NbSb (space group P213)
functional: optB88-vdW
average volume per atom: 20.8 Å³/atom

MgCdHgSe3 (space group P-4m2, #115)
functional: DFT-LDA
average volume per atom: 26.9 Å³/atom

PdAuZn (space group Cm), -1.5% biaxial strain in the (001) plane
functional: DFT-LDA
average volume per atom: 14.3 Å³/atom

In4AlNSb4 (space group R3m, #160)
functional: HSEsol
average volume per atom: 29.1 Å³/atom

Pb2Fe2OS2F2 (space group I4/mmm, #139), pressure: 4 GPa
functional: HISS
average volume per atom: 16.0 Å³/atom

cubic CdTe
functional: PET-OMat-S (machine-learned potential)
average volume per atom: 36.4 Å³/atom
experiment: volume = 34.01 Å³/atom (diffraction)

CdCoNiPb (space group F-43m)
functional: DFT-LDA
remark: doubtful
average volume per atom: 14.7 Å³/atom

Ir2CuPt (space group Fm-3m, #225)
functional: HSE06 hybrid DFT
average volume per atom: 13.9 Å³/atom

NaLuO2 (space group P63/mmc, #194), pressure: 4 GPa
functional: SCAN
average volume per atom: 12.6 Å³/atom

In6AlAs6P (space group R3m, #160)
functional: PET-MAD-S 1.6 (machine-learned potential)
average volume per atom: 27.2 Å³/atom

Co3Ge (space group I4/mmm)
functional: HSE06 hybrid DFT
remark: doubtful
average volume per atom: 12.1 Å³/atom

Zr5Ir (space group Cmmm, #65)
functional: r²SCAN+SOC
average volume per atom: 20.6 Å³/atom

Li2InBS4 (space group I-4, #82)
functional: r2SCAN meta-GGA
average volume per atom: 18.8 Å³/atom

BaSr3O4 (space group Pm-3m, #221)
functional: LDA+SOC
average volume per atom: 17.3 Å³/atom

Pb3HgSTe3 (space group Amm2, #38)
functional: HSE06 hybrid DFT
average volume per atom: 33.2 Å³/atom

BaCaZn (space group P4/nmm, #129)
functional: HSE06 hybrid DFT
average volume per atom: 37.7 Å³/atom

LaCo2Ga5 (space group Immm, #71)
functional: r2SCAN meta-GGA
average volume per atom: 16.8 Å³/atom

Ti3Mo5 (space group C2, #5)
functional: HSEsol
average volume per atom: 15.2 Å³/atom

CaInSCl (space group R3m, #160)
functional: r²SCAN+rVV10
average volume per atom: 27.7 Å³/atom

LiAlS2 (space group R-3m, #166)
functional: PET-MAD-S 1.6 (machine-learned potential)
average volume per atom: 16.0 Å³/atom

Sn4S3Se (space group C2/m, #12)
functional: HSE06 hybrid DFT
average volume per atom: 25.1 Å³/atom

Zr2NiSi (space group P21/m, #11)
functional: r2SCAN meta-GGA
average volume per atom: 17.5 Å³/atom

CaSrMgMoO6 (space group F-43m, #216)
functional: DFT-LDA
average volume per atom: 11.7 Å³/atom

Mg2CdZnO4 (space group P-4m2, #115), pressure: 2 GPa
functional: DFT (PBEsol)
average volume per atom: 12.6 Å³/atom